Crystal	Symmetry	Case	Theory	Remark	Result	experimental value
VTaCN	R3m	-	DFT-PBE	-	V/N 10.0 Å³/atom	-
hexagonal dinickel silicide	-	-	DFT-PBEsol	-	V/N 10.6 Å³/atom	volume = 10.22 Å³/atom (diffraction)
ZrHfN₂	P-6m2	+3.6% uniaxial strain along [0001]	PET-MAD-S 1.6 (machine-learned potential)	without LO-TO splitting	top zone-centre optical mode 597 cm^-1	-
HfSi3C4	P-4m2	-	PBE0	-	calculated electronic band gap 2.13 eV	-
AlGaAs₂	P3m1	-2.4% biaxial strain in the (0001) plane	GFN1-xTB (tight binding)	-	lowest zone-center optical phonon frequency (negative if imaginary) 39.49 cm^-1	-
Pb	Fm-3m	-	DFT-r2SCAN	-	V/N 31.0 Å³/atom	volume = 30.32 Å³/atom (diffraction)
TiSiC₂	P3m1	-	DFT-PBE	-	Hill shear modulus 69.44 GPa; Young's modulus E in the Hill approximation 184.8 GPa; C11 328.9 GPa; C12 110.6 GPa; C13 101.4 GPa	-
CuBiO3	R-3c	-	SevenNet-0 (machine-learned potential)	without LO-TO splitting	top zone-centre optical mode 452 cm^-1	-
lithium monoboride (LiB)	P6₃/mmc	+4.5% shear strain between [0001] and [1-100]	PET-OMat-S (machine-learned potential)	-	strain energy per atom 0.515 meV atom⁻¹; shear stress 0.322 GPa	-
Co4Ni3Cu	Pmmm	+1.5% uniaxial strain along [010]	PET-OMat-S (machine-learned potential)	-	V/N 11.0 Å³/atom	-
TaZrC₂	R-3m	+2.4% uniaxial strain along [0001]	PET-OMat-S (machine-learned potential)	-	V/N 12.2 Å³/atom	-
Al4Te2SeS	P3m1	-0.8% biaxial strain in the (0001) plane	PBE+D3(BJ)	doubtful	mean clamped-ion dielectric constant 7.698	-
PtPdS4	-	sheet	DFT-PBE	-	calculated electronic band gap 1.17 eV	-
ScLi₂AsS₄	C2/m	-	MS2	-	V/N 17.8 Å³/atom	-
FeCo₃	Pm-3m	-	DFT-PBEsol	-	total magnetic moment per atom 1.85 μB per atom	-
In₂BeSiC₂	P-6m2	on the lattice of BeAg2SiC2	DFT (LDA)	-	density of electronic states g(E) within roughly 0.2 eV on either side of the Fermi level 0.287 states/eV per atom	-